formula, space group, case, functional, remark, result, expt.
GaInAsBi, "R3m, #160", -, LDA, without LO-TO splitting, ω_max(Γ) 243 cm-1, -
AuCu6, R-3m, -1% uniaxial strain along [0001], PET-OMat-S (machine-learned potential), -, volume 12.9 A^3/atom, -
2H-tungsten(IV) selenide, "P63/mmc, #194", +3% shear strain between [1-100] and [0001], GGA-PBE, -, harmonic average of the effective mass of holes over crystal directions 0.827 m₀, "WSe2 (1H monolayer, P63/mmc): hole mass = 0.4 m_e (monolayer, doped, scanning SET compressibility)"
Os2P2NCl, "Pc, #7", -, PW91, doubtful: it includes the strain energy of another functional's geometry, ΔEf 0.11 eV/atom, -
manganese diselenide (MnSe2), "Pnma, #62", -, PET-OMat-S (machine-learned potential), -, ΔEf -0.44 eV/atom, MnSe2 (Pa-3): formation enthalpy = -40 kcal/mol
YLuTa2O8, C2, -, GGA-PBEsol, doubtful: it includes the strain energy of another functional's geometry, ΔEf -3.29 eV/atom, -
KCoO2, "I-4, #82", -, PBEsol+U, -, theoretical band gap 1.15 eV, -
Fe, Fm-3m, -, TPSS, doubtful, B0 315 GPa, Fe (phase not stated): bulk modulus = 170.7 GPa (140 K)
Hf2ZrSiO8, P-4m2, -, MACE-MPA-0 (machine-learned potential), -, volume 11.0 A^3/atom, -
Mg2VO4, Fd-3m, no spin, LDA, "doubtful: the average over energy may be far from the value at the Fermi level itself, and can even change the other way", electronic DOS in a window of about ±0.4 eV centered on the Fermi energy 0.606 states/eV per atom, -
In2O3, P-4m2, -, GGA-PBEsol, -, electronic DOS in a window of about ±0.2 eV centered on the Fermi energy 0.251 states/eV per atom, -
WMoO6, "Imma, #74", -, PBE0@PBE, -, theoretical smallest direct gap 2.400 eV, -
dinickel silicide (Ni2Si), "Fm-3m, #225", -, MACE-MPA-0 (machine-learned potential), -, shear modulus (VRH average) 49.97 GPa; VRH-averaged elastic modulus E 135.4 GPa; c11 216.9 GPa; c12 125.0 GPa; c44 52.86 GPa, Ni2Si (Pnma): Young's modulus = 160.88 GPa
KLiSe2, "P63/mmc, #194", -, GGA-PBEsol, without LO-TO splitting, ω_max(Γ) 286 cm-1, -
tungsten disulphide (WS2), "P63/mmc, #194", +2% biaxial strain in the (0001) plane, CHGNet 0.3.0+D3(BJ) (machine-learned potential), -, energy relative to the unstrained structure 9.473 meV atom⁻¹; avg. in-plane stress (+ = tension) 3.963 GPa, -
bulk Janus 3R-MoSSe, -, -, HSE06@PBE, -, theoretical band gap 1.11 eV, "MoSSe (P3m1): optical gap = 1.68 eV (film, 1 layer, photoluminescence)"
Li3SI, "R3, #146", -, WC, -, theoretical band gap 3.42 eV, -
Nb2PtPdSi2, "Pmn21, #31", +1% biaxial strain in the (001) plane, GGA-PBEsol, -, volume 15.1 A^3/atom, -
Na3LiS4, "P-3m1, #164", -, GGA-PBEsol, -, volume 20.2 A^3/atom, -
Mg4Al6O12S, I-43m, on the lattice of Cd4Al6O12S, PW91, -, electron effective mass 0.38 m₀, -
BaFe2ZrO6, R3, -, rigid-ion Morse (force field), -, lowest q = 0 optical phonon frequency ν_opt (minus sign if imaginary) 120.5 cm-1, -
beta-indium(II) selenide, "P63/mmc, #194", -, PBE+D3, -, B0 27 GPa, "InSe (3-layer polytype, R3m): bulk modulus = 35 GPa (ultrasonic measurement)"
Rb6GaAlO6, "Cm, #8", "-3.6% biaxial strain in the (001) plane, other dimensions held", GGA-PBE, -, electron effective mass 0.38 m₀, -
KCNTe, Pbcm, -, r²SCAN, -, density ρ 3.094 g/cc; average nearest-neighbor distance ⟨dNN⟩ 1.832 Å; a-axis length 7.325 Å; b-axis lattice constant 7.044 Å; length of lattice vector c 8.019 Å; average distance from the Te site to its first coordination shell 2.017 Å, -
gallium(III) antimonide-I, -, -, r²SCAN, -, volume 28.9 A^3/atom, -
AgIn2Bi, Cmmm, on the lattice of AgIn2Sn, LDA, doubtful, electronic DOS in a window of about ±0.2 eV centered on the Fermi energy 0.450 states/eV per atom; average vF 9.568 10⁵ m/s, -
1T-hafnium(IV) selenide, -, -, PBE+D3(BJ), -, a-axis length 3.713 Å; length of lattice vector c 6.081 Å; density ρ 7.697 g/cc; average nearest-neighbor distance ⟨dNN⟩ 2.666 Å, "a = 3.742, c = 6.16 Å, density = 7.46 g/cm³"
Ba2RuTaO6, "P4/mmm, #123", "+3.6% biaxial strain in the (001) plane, other dimensions held", LDA, -, total magnetic moment per atom 0.12 μ_B/atom, -
L10 PdZn, "P4/mmm, #123", -, MS2, -, electronic DOS in a window of about ±0.2 eV centered on the Fermi energy 0.216 states/eV per atom; average vF 10.67 10⁵ m/s, -
BaSrHf2O6, "I4/mmm, #139", -, GGA-PBE, -, a-axis length 5.913 Å; length of lattice vector c 8.361 Å; density ρ 7.703 g/cc; average nearest-neighbor distance ⟨dNN⟩ 2.263 Å, -
fcc calcium metal, -, -, GGA-PBEsol, -, volume 39.5 A^3/atom, "volume = 43.93 Å³/atom (298 K, diffraction)"
MgZnO2, "P3m1, #156", P3m1 order with 17% unlike pairs, HSE06@PBE, -, theoretical band gap 3.09 eV, "Mg0.5Zn0.5O (alloy): band gap = 4.5 eV (film, metastable solid solution)"